trigonal MgHgSeS (01-13) surface in P3m1 | r2SCAN+rVV10 (remark: may be polar) | surface energy per unit area 0.55 J/m2
Zr2TiN2 in C2/m, interstitial S | r²SCAN (remark: with one N atom pushed out of its site) | partial atomic volume of a single added S atom 13.0 Å³
orthorhombic La2GaN (001) surface in Cmcm | r²SCAN | surface energy per unit area 0.71 J/m2
Mg8GaIr7F48 in R-3 | r²SCAN | density 5.27 g/cm3 | energy relative to competing phases 4 meV atom⁻¹ | crystal binding energy relative to isolated atoms 4.25 eV atom⁻¹ | electronic density of states at the Fermi level N(EF) 0.34 per eV per atom
tetragonal Pt8Cd in I4/mmm | r²SCAN | formation energy per atom -0.11 eV atom⁻¹
rhombohedral LiTaWO6 in R3 | r2SCAN+rVV10 | net magnetization 0.00 μB/atom
Rb2TeCl4 in I4/mmm | r2SCAN+rVV10 | formation energy per atom -1.61 eV atom⁻¹
tetragonal Zr3Pd12Hg in P4/mmm, C_i center | r²SCAN | C binding energy (one added atom) -2.08 eV | partial atomic volume of a single added C atom 7.8 Å³ | ΔM_tot of the cell on adding one C atom 0.00 μ_B
monoclinic cadmium orthovanadate (Cd3V2O8) in P2_1 | r²SCAN | calculated band-gap energy 3.30 eV
half-Heusler YNiBi in F-43m, (100) surface, no spin | r²SCAN | surface energy per unit area 1.19 J/m2
monoclinic MoAl15Bi8As8 in C2 | r2SCAN+rVV10 (remark: the magnetic order is undecided) | net magnetization 0.09 μB/atom
monoclinic Ca3Y4S8 in C2/m | r²SCAN | calculated band-gap energy 0.00 eV
monoclinic BaV4O9 in P2/c | HSE (remark: the magnetic order is undecided) | net magnetization 0.00 μB/atom
tetragonal spinel CuRh2O4 | r²SCAN | site magnetic moment (max.) 0.43 μ_B | μ_0M_s 0.15 T | absolute DOS spin polarization at EF 94 % | min(E_non-FM) − EFM 11 meV per magnetic atom; vs experiment: ordered moment 0.56 μB (tetragonally distorted spinel, powder, for Cu, 4 K, neutron scattering)
triclinic Ca7Nb8VF48 in P-1 | r²SCAN (remark: the magnetic order is undecided) | net magnetization 0.17 μB/atom
tetragonal ZrFe4Al8 in I4/mmm | r²SCAN | incompressibility 128 GPa
tetragonal MnPd4 in I4/m | r²SCAN | atomic volume 14.9 Å3/atom
Cu2HgSiS4 in Pmn21 | r²SCAN | shear modulus G 30 GPa | Young's modulus 81 GPa
orthorhombic PtSnO4 in Cmmm | HSE | calculated direct gap Eg^dir 1.49 eV | calculated E_gap with SO coupling 1.67 eV | density 9.20 g/cm3 | energy relative to competing phases 12 meV atom⁻¹
GdCl2 in P63/mmc | r2SCAN+rVV10 | area-normalized exfoliation energy 13.2 meV Å⁻² | E_exf (no vdW term) 1.91 meV Å⁻²
monoclinic Al2Si2O7 in C2/c, Fe_i center | r2SCAN, against HSE06's band edges | depth of the donor charge transition level from the CBM 1.29 eV | defect acceptor level above the valence band edge 5.89 eV | deepest defect level measured from the nearest band edge 3.44 eV
tetragonal SrSnO3 in I4/mcm | r2SCAN+rVV10 | density 6.43 g/cm3 | energy relative to competing phases 6 meV atom⁻¹ | crystal binding energy relative to isolated atoms 5.35 eV atom⁻¹; vs experiment: SrSnO3 (perovskite, Pnma): density 6.434 g/cm³ (from unit-cell volume)
monoclinic Y2CoSi2 in C2/m | r²SCAN | elongation of the Wulff shape 1.26 | degree of flatness of the equilibrium particle shape 1.184 | Wulff area fraction of the main facet family 27 % | average surface energy of the equilibrium crystal shape 1.32 J/m2 | energy of formation for a particle 5 nanometres in size -0.561 eV atom⁻¹ | sphericity of the equilibrium crystal shape 0.91
monoclinic TlHP2O7 in P2_1/c | derived from HSE06, and from the study of self-trapping (r2SCAN+rVV10, with the carrier's self-interaction removed), with any spin-orbit correction | calculated Eg (incl. any SOC shift) − STH level depth 0.66 eV
trigonal GaGeO3 in P-31m, Fe_Ge center | the study of a defect (r2SCAN, against HSE06's band edges) | defect formation energy at mid-gap under the most favorable growth conditions 1.87 eV
trigonal BaCoTeO6 in P312 | r2SCAN+U | surface oxygen vacancy formation energy 0.08 eV
orthorhombic La2Rh3Al5 (100) surface in Ibam | r²SCAN | vacuum work function 2.38 eV
rhombohedral SmGeO in R-3m | vdW-DF3-opt2 | formation energy per atom -2.24 eV atom⁻¹
Zr2AlN in P63/mmc | r²SCAN | formation energy per atom -1.20 eV atom⁻¹
hexagonal KZnSb in P6_3/mmc | an optimally tuned hybrid with spin-orbit coupling | calculated band-gap energy 1.43 eV
pyroxene-type BiGaO3 (101) surface | r²SCAN | surface energy per unit area 0.69 J/m2
monoclinic Mg32Rh31AgSi32 in Cm | r²SCAN | calculated band-gap energy 0.00 eV